VNb2Si2C5 in P3m1 / PET-OMat-S (machine-learned potential) / volume: 12 Å³ per atom
monoclinic Ba$_{3}$Au$_{2}$P$_{4}$ in C2/m / DFT (PBEsol) (remark: without LO-TO splitting) / highest zone-center phonon: 342 cm⁻¹
monoclinic copper indium ditelluride (CuInTe$_{2}$) in Pm / rev-vdW-DF2 (remark: doubtful: the cell is unstable against strain in DFT) / shear modulus (Hill average): 10.15 GPa / Young's modulus (Hill average): 26.58 GPa / Poisson's ratio (Hill average): 0.310; vs experiment: CuInTe2 (chalcopyrite, I-42d): Young's modulus = 64 GPa (ultrasound); CuInTe2 (I-42d): Poisson's ratio = 0.313
Mn9Cd3CN2 in P-3m1 / r2SCAN meta-GGA / volume: 13 Å³ per atom
tetragonal Ba$_{2}$MnZn$_{2}$As$_{2}$O$_{2}$ in I4/mmm, nonmagnetic calculation / WC (remark: doubtful: it includes the strain energy of another functional's geometry) / energy relative to the ferromagnetic start: 1242 meV per Mn atom
In8AlGaAs10 in Cm, +2% uniaxial strain along [010] / r2SCAN meta-GGA / energy relative to the unstrained cell: 2.801 meV/atom / uniaxial stress, positive in tension: 1.644 GPa
tetragonal YRh$_{2}$GaPb in P4/nmm / HSE06 hybrid DFT (remark: doubtful: it relaxed to a cell whose proportions differ from the given one's by over 8%) / theoretical band gap: 0.0 eV
Co4P4Se3S in R3, +2% biaxial strain in the (11-20) plane / HSE06 hybrid DFT / theoretical smallest direct gap: 2.007 eV / energy relative to the unstrained cell: 12.12 meV/atom / mean in-plane stress, positive in tension: 6.419 GPa
monoclinic C$_{10}$H$_{10}$F$_{6}$IN$_{2}$P in C2/m / r2SCAN+D4 / electron effective mass: 2.48 electron masses
trigonal SrAg$_{2}$C$_{2}$O$_{6}$ in P$\bar{3}$ / rev-vdW-DF2 / electron effective mass: 0.67 electron masses
monoclinic ordered In$_{0.5}$Al$_{0.5}$S in Cm, using the InAlSe$_{2}$ cell parameters / r2SCAN meta-GGA / shear modulus (Hill average): 10.26 GPa / Young's modulus (Hill average): 21.93 GPa / Poisson's ratio (Hill average): 0.069 / longitudinal speed of sound in a polycrystal: 2.677 km/s / transverse speed of sound in a polycrystal: 1.821 km/s
hexagonal CoCd in P6/mmm, 120° spin configuration / BLYP / density of states within about 0.2 eV of the Fermi level: 1.393 states/eV per atom / largest spin moment on one atom: 1.006 μB / energy relative to the parallel start: 180.7 meV per Co atom